First-principles data

* Sr4GeS5 (I4): TM (remark: doubtful: the cell isn't fully relaxed) average volume per atom 26.2 Å³/atom
* In3AsS3 (Cm): AM05 average volume per atom 28.5 Å³/atom
* LaTiBiO6 (P312): SCAN average volume per atom 14.3 Å³/atom
* V2Al3 (C2/m), ε_[001] = -2%, uniaxial: HSE average volume per atom 14.1 Å³/atom
* TiPb2S3Se3 (P3m1): r2SCAN+D3(BJ) average volume per atom 24.2 Å³/atom
* In2SnTeO8 (Cmmm), P = 6 GPa: r²SCAN average volume per atom 12.0 Å³/atom
* Li3Sc3Ag3Al2Ga (Imm2), (001) in-plane biaxial strain of +1%: r²SCAN average volume per atom 16.9 Å³/atom
* HfSe (F-43m): GGA-PBEsol average volume per atom 25.7 Å³/atom
* ZrInAl2 (I-4m2): MACE-MPA-0 (machine-learned potential) average volume per atom 18.9 Å³/atom
* wurtzite silicon carbide, ε_[1-100] = +1.2%, uniaxial: DFT-LDA average volume per atom 10.3 Å³/atom; vs observed: unstrained SiC (P63mc): volume = 10.34 Å³/atom (diffraction)
* Zr2Fe2Al (Immm), ε_[100] = +3%, uniaxial: r²SCAN average volume per atom 16.3 Å³/atom
* lutetium nickel borocarbide (I4/mmm), ε_[001] = +0.5%, uniaxial: SCAN average volume per atom 10.3 Å³/atom
* Zr2Co2NiPd (C2/m): GGA-PBEsol average volume per atom 14.2 Å³/atom
* BaNdN (P4/nmm): MACE-MPA-0 (machine-learned potential) (remark: doubtful: it relaxed to a cell whose proportions differ from the given one's by over 8%) average volume per atom 34.2 Å³/atom
* RbNaCaH4 (I4mm): r²SCAN average volume per atom 18.9 Å³/atom
* Cu2ZrAs2 (P-3m1): r2SCAN+D3(BJ)+SOC average volume per atom 16.8 Å³/atom
* SrCaSb (I4/mmm): vdW-DF-C09 average volume per atom 33.3 Å³/atom
* Zn6SSe5 (P3m1): GGA-PBEsol average volume per atom 21.8 Å³/atom
* CuSnS3 (R-3), ε_[0001] = -2.25%, uniaxial: rVV10 average volume per atom 21.3 Å³/atom
* Nb2Ni3 (Immm): GGA-PBEsol average volume per atom 13.1 Å³/atom
* CrIrTe (Cmcm): r2SCAN+rVV10 average volume per atom 20.1 Å³/atom
* Sb3GaS4Te2 (Cm): PET-OMAD-S+D3(BJ) (machine-learned potential) (remark: doubtful: this method may have relaxed the cell to another structure than the given one) average volume per atom 23.2 Å³/atom
* V3GaO8 (Cm), ε_[010] = -2.4%, uniaxial: GGA-PBEsol average volume per atom 11.1 Å³/atom
* ordered Ga0.25Al0.75As0.5P0.25Sb0.25 (Pm), (001) in-plane biaxial strain of +1%: GGA-PBEsol average volume per atom 24.0 Å³/atom
* Mg4Pd3In (P4/mmm): vdW-DF-C09 average volume per atom 17.1 Å³/atom
* Zn2Ga2O5 (R3m), (10-10) in-plane biaxial strain of -1.5%: GGA-PBEsol average volume per atom 10.8 Å³/atom
* Ca3ZnAg2 (P4/mmm): HSE average volume per atom 26.1 Å³/atom
* TiSiSb (P4/nmm): DFT-LDA average volume per atom 17.4 Å³/atom
* RbKO (F-43m): GGA-PBEsol average volume per atom 23.3 Å³/atom
* SrHgSi (P63/mmc), ε_[0001] = +0.8%, uniaxial: DFT-LDA average volume per atom 24.1 Å³/atom
* VPd2Au (Fmmm): GGA-PBEsol average volume per atom 14.7 Å³/atom
* SrPdCuGe2 (I-4m2), P = 16 GPa: DFT-LDA average volume per atom 16.1 Å³/atom